Calculations on 2H-tungsten disulfide (#194) (under biaxial strain of +1.5% in the (0001) plane, other dimensions fixed) with DFT-LDA yield a computed electronic band gap of 0.84 eV. In experiments on WS2 (layered van der Waals crystal, P63/mmc), the band gap is 1.4 eV (300 K, ionic liquid-gated ambipolar transistor transfer curves).